Computed values

HISS run on Co2FeAl [Fm-3m], As substituting for Al, 1 in 8 finished: density of states within about 0.4 eV of the Fermi energy = 0.269 states/eV per atom, near-EF spin polarization = -6.90 %, M_tot per cell = 42.09 Bohr magnetons, maximum spin magnetic moment on a single atom = 3.260 Bohr magnetons
SevenNet-l3i5 (machine-learned potential) run on Zr3Se4Te2, neutral selenium-site vacancy (site 2 of 2) in a sheet, 27-atom cell, from the pure elements finished: formation enthalpy = 2.5 eV
HSE06 run on In3Ga2AsSb4 [Imm2], (100) surface, 4.4 Å film finished: computed direct gap Eg,dir = 1.378 eV
vdW-DF-cx run on CuSbSe [Pmn21, no. 31], (1 0 0) facet, 7.7 Å film (remark: doubtful: it includes the strain energy of another functional's geometry) finished: surface energy σ = 0.7 J/m2
GGA-PBEsol run on CdS (cadmium monosulfide) [P42/mnm, no. 136] finished: volume per atom = 26 Å³ per atom [experimental value: CdS (F-43m): volume = 24.81 Å³/atom (diffraction)]
MACE-MPA-0 (machine-learned potential) run on CoPt3 [R-3m, no. 166], (10-10) facet, 7.8 Å film finished: surface energy σ = 2.0 J/m2
r²SCAN run on LaPdZn2Si [Imm2] finished: lattice constant a = 4.265 Å, lattice parameter b = 4.336 Å, c lattice constant = 10.17 Å, ρ_calc = 7.133 g/cc, nearest-neighbor distance averaged over all atoms = 2.615 Å, shortest interatomic contact = 2.450 Å
HSE06 run on Y4GaAsS2 [P2/m, no. 10], neutral gallium-on-sulfur antisite defect (site 1 of 2), 32-atom cell, from the pure elements (remark: doubtful: it includes the strain energy of another functional's geometry) finished: formation enthalpy = 4.0 eV
r²SCAN run on SnGeC5Si [I-4, no. 82] finished: optical absorption threshold at 10 per micron = 3.515 eV, power reflection coefficient at 589 nm = 26.08 %, refractive index at a wavelength of 589 nm = 3.085, extinction coefficient at 589 nm = 0.076, refractive index at a wavelength of 193 nm = 3.369, extinction coefficient at 193 nm = 2.027
vdW-DF-cx run on LiBC [P63/mmc], (11-20) surface, 8.2 Å film finished: conduction band minimum below the vacuum level = 3.4 eV
HSE06 run on NaLiMgCoF6 [R3, no. 146] finished: θD from the mean sound velocity = 491.7 K
MEAM (force field) run on Mn3Fe4 [R3m, no. 160] (remark: not the ground state) finished: bulk elastic modulus = 156 GPa
GGA-PBEsol run on NaTmS2 [R-3m, no. 166] finished: density of states within about 0.4 eV of the Fermi energy = 1.731 states/eV per atom, near-EF spin polarization = -88.86 %, maximum spin magnetic moment on a single atom = 1.669 Bohr magnetons
r²SCAN run on Bi5Se8 [F-43m, no. 216], substitutional phosphorus impurity at the selenium site (4-fold site), 3.12% P (remark: doubtful: the average over energy may be far from the value at the Fermi level itself, and can even change the other way) finished: density of states within about 0.4 eV of the Fermi energy = 0.372 states/eV per atom
r²SCAN0 run on SrAgAuSnS4 [C2, no. 5] finished: volume per atom = 25 Å³ per atom
r²SCAN+SOC run on Zr2CuZn6 [P-3m1], (0001) surface, 11.0 Å film finished: density of states within about 0.2 eV of the Fermi energy = 0.807 states/eV per atom